BLYP run on NdTe2 (P4/nmm) finished: E_f = -1.21 eV/atom
r2SCAN meta-GGA run on AgCd2GaS4 (Pmn21) finished: E_f = -0.72 eV/atom
BEEF-vdW run on FeB-type MnB (Pnma) finished: E_f = -0.51 eV/atom; vs experiment: formation enthalpy = -75.31 kJ/mol (298 K)
DFT (PBEsol) run on Pd3Si (Pnma) finished: E_f = -0.65 eV/atom; vs experiment: formation enthalpy = -252.3 kJ/mol, or -0.65373 eV/atom
r2SCAN+D4 run on Ag2MoI4O14 (C2/c) finished: E_f = -0.67 eV/atom
optB86b-vdW run on L12 Pt3Er finished: E_f = -1.09 eV/atom; vs experiment: formation enthalpy = -370 kJ/mol (give or take 0.019, by direct synthesis calorimetry)
LAK run on GdPd3 intermetallic (Pm-3m) finished: E_f = -0.77 eV/atom; vs experiment: formation enthalpy = -319 kJ/mol, or -0.826 eV/atom (powder, direct synthesis calorimetry)
AM05 run on Ta2K3AsSe11 (Cc) finished: E_f = -0.72 eV/atom
r2SCAN0 run on pyrite-type SiAs2 (Pa-3) finished: E_f = 0.04 eV/atom; vs experiment: SiAs2 (Pbam): formation enthalpy = -0.03835 eV/atom (298 K, direct synthesis drop calorimetry)
PET-OMATPES (a learned potential that was trained on r2SCAN), at its own relaxed structure and not DFT's run on cubic NaClO3 finished: E_f = -0.72 eV/atom; vs experiment: formation enthalpy = -365.8 kJ/mol (cubic)
r2SCAN meta-GGA run on tetragonal PtS finished: E_f = -0.55 eV/atom; vs experiment: formation enthalpy = -81.6 kJ/mol, or -0.423 eV/atom (cooperite)
HSE06+D3 run on Na6Si3OS8 (P21/c) finished: E_f = -1.36 eV/atom